DFT results

Q: What does LDA give for PtPdNi$_2$ in Cm, #8 (no spin) (remark: doubtful: it includes the strain energy of another functional's geometry)?
A: The energy relative to the ferromagnetic start is 22.67 meV per Ni atom.

Task: estimate the PBE result for TiV$_2$WN$_4$ in Pmm2, #25 (+1.6% biaxial strain in the (001) plane).
Answer: lattice constant a 2.863 Å, lattice constant b 5.544 Å, lattice constant c 4.827 Å, density 8.445 g/cm³, mean distance to the nearest neighbour 2.117 Å and shortest distance from W to its first shell of neighbours 2.096 Å

Q: What does LDA give for SrSc2TiO6 in R32?
A: The mean electron effective mass is 1.06 electron masses.

Task: estimate the MACE-MPA-0 (machine-learned potential) result for Pa3Sb4 in I-43d (+1% uniaxial strain along [110], other dimensions held).
Answer: energy relative to the unstrained cell 1.098 meV/atom and uniaxial stress, positive in tension 1.285 GPa

Task: estimate the PET-OMat-S (machine-learned potential) result for CoNiAl in P3m1, #156.
Answer: bulk modulus 150 GPa

Q: What does r2SCAN give for rock-salt silver chloride in Fm$\bar{3}$m, #225 (started as P21/m)?
A: The density is 5.584 g/cm³, the mean distance to the nearest neighbour is 2.772 Å, the lattice constant a is 5.545 Å and the shortest distance from Ag to another atom is 2.772 Å.
Experimentally, AgCl (Fm-3m) has a density of 5.6 g/cm³ (cerargyrite) and a = 5.549 Å (chlorargyrite, rock salt, 299 K, X-ray diffraction).

Task: estimate the r²SCAN+rVV10 result for lead metasilicate (PbSiO$_3$) in Cmcm, #63.
Answer: calculated smallest direct gap 1.463 eV

Task: estimate the PBEsol result for Li$_2$TaNbO$_6$ in C2, #5 (+1% biaxial strain in the (100) plane, other dimensions held) (remark: doubtful).
Answer: mean electron effective mass 2.38 electron masses

Q: What does PBE+D3(BJ) give for HfSTe in P3m1, #156 (-2% uniaxial strain along [11-20])?
A: The density of states within about 0.2 eV of the Fermi level is 0.256 states/eV per atom, the mean Fermi velocity is 4.205 10⁵ m/s, the energy relative to the unstrained cell is 2.799 meV/atom and the uniaxial stress, positive in tension is -1.662 GPa.

Task: estimate the PET-OMat-S (machine-learned potential) result for Pb$_3$SnRu$_2$O$_9$ in P4/mmm, #123 (+1.5% biaxial strain in the (001) plane).
Answer: volume 13.4 Å³ per atom

Q: What does PBE+D3(BJ) give for Re$_2$S$_3$Se in P3m1, #156 (on the lattice of W2S3Se)?
A: The net magnetic moment is 0.04 μB per atom.

Task: estimate the PBE result for NiCu2Hg in P4/mmm.
Answer: formation energy 0.13 eV per atom

Q: What does PBEsol give for CdAl2 in P-3m1?
A: The density of states within about 0.2 eV of the Fermi level is 0.343 states/eV per atom, the mean Fermi velocity is 12.21 10⁵ m/s, the shear modulus (Hill average) is 15.38 GPa, the Young's modulus (Hill average) is 43.09 GPa, the elastic constant C11 is 107.5 GPa and the elastic constant C12 is 62.20 GPa.

Q: What does SCAN give for ZrTi$_5$N$_6$ in C2/m, #12?
A: The volume is 9.9 Å³ per atom.

Task: estimate the GFN1-xTB (tight binding) result for HfSi$_5$N$_8$ in F$\bar{4}$3m, #216 (remark: without LO-TO splitting).
Answer: highest zone-center phonon frequency 889 cm⁻¹

Task: estimate the TPSS result for a sheet of Sb6STe8 (+2.4% biaxial strain in its plane).
Answer: ionization potential 5.07 eV

Q: What does PBE give for NiPt in P2, #3 (-0.8% uniaxial strain along [001])?
A: The density of states within about 0.2 eV of the Fermi level is 1.559 states/eV per atom, the spin polarisation near the Fermi level is -57.79 %, the largest spin moment on one atom is 0.807 μB, the energy relative to the unstrained cell is 0.657 meV/atom and the uniaxial stress, positive in tension is -1.957 GPa.
As measured, unstrained Ni0.5Pt0.5 (alloy, Fm-3m) has an ordered moment of 0.28 μB (for Ni, magnetic diffuse neutron scattering).

Task: estimate the PBE result for ZrNbMn in Imma (+1.6% uniaxial strain along [001], other dimensions held).
Answer: mean distance to the nearest neighbour 2.736 Å, shortest distance from Nb to its first shell of neighbours 2.628 Å and longest distance from Nb to its first shell of neighbours 3.102 Å

Task: estimate the PBE result for MgLiP in Pnma, #62.
Answer: density 2.169 g/cm³, mean distance to the nearest neighbour 2.549 Å, lattice constant a 6.512 Å, lattice constant b 3.873 Å, lattice constant c 7.553 Å and mean distance from the Li site to its 4 nearest neighbours 2.510 Å

Task: estimate the PET-OMat-S (machine-learned potential) result for L12 TiCo3 in Pm-3m.
Answer: shear modulus (Hill average) 79.33 GPa, Young's modulus (Hill average) 207.1 GPa, elastic constant C11 226.0 GPa, elastic constant C12 152.6 GPa, elastic constant C44 132.0 GPa and Poisson's ratio (Hill average) 0.305

Q: What does RPBE+D3 give for a two-dimensional structure of Sb$_3$GaSe$_4$Te$_2$ (+3% biaxial strain in its plane) (remark: doubtful)?
A: The electron affinity is 4.22 eV.

Task: estimate the PET-OMAD-S (machine-learned potential) result for rutile tungsten dioxide.
Answer: volume 11.0 Å³ per atom
Measurements on WO2 (P21/c) find a volume of 11.09 Å³/atom (diffraction).

Q: What does PBE give for ScGa$_2$AlO$_6$ in R$\bar{3}$, #148 (R-3 order with 100% unlike pairs)?
A: The bulk modulus is 194 GPa.

Task: estimate the PBE result for LuGaPb in Imma, #74.
Answer: formation energy -0.16 eV per atom

Q: What does LDA give for Al2S3 in R-3c?
A: The volume is 16.8 Å³ per atom.

Task: estimate the revPBE result for MgCd$_2$ZnS$_4$ in P3m1, #156.
Answer: volume 24.8 Å³ per atom

Q: What does r2SCAN give for WMn in Cmmm, #65?
A: The net magnetic moment is 0.81 μB per atom.

Task: estimate the SevenNet-l3i5+D3(BJ) (machine-learned potential) result for hafnium oxide (HfO$_2$) in I4$_1$/amd, #141.
Answer: energy relative to the rutile structure 381.7 meV/atom

Q: What does PET-MAD-S 1.6 (machine-learned potential) give for a two-dimensional structure of arsenic trisulfide (As$_2$S$_3$) (+1% uniaxial strain in its plane, at right angles to a shortest lattice vector) (remark: doubtful: it relaxed to a cell whose proportions differ from the given one's by over 8%)?
A: The lowest optical phonon at the zone centre (negative if imaginary) is 33.46 cm⁻¹.

Task: estimate the PBE result for CdZn2S3 in R3 (-1% biaxial strain in the (0001) plane).
Answer: energy relative to the unstrained cell 1.916 meV/atom and mean in-plane stress, positive in tension -1.213 GPa

Q: What does r2SCAN give for FePtPdNi in Pmmm?
A: The net magnetic moment is 1.27 μB per atom.

Task: estimate the PBE result for VAgIn$_2$P$_7$ in P2$_1$/m, #11.
Answer: lattice constant a 6.437 Å, lattice constant b 11.80 Å, lattice constant c 6.460 Å and β of the conventional cell 110.6 °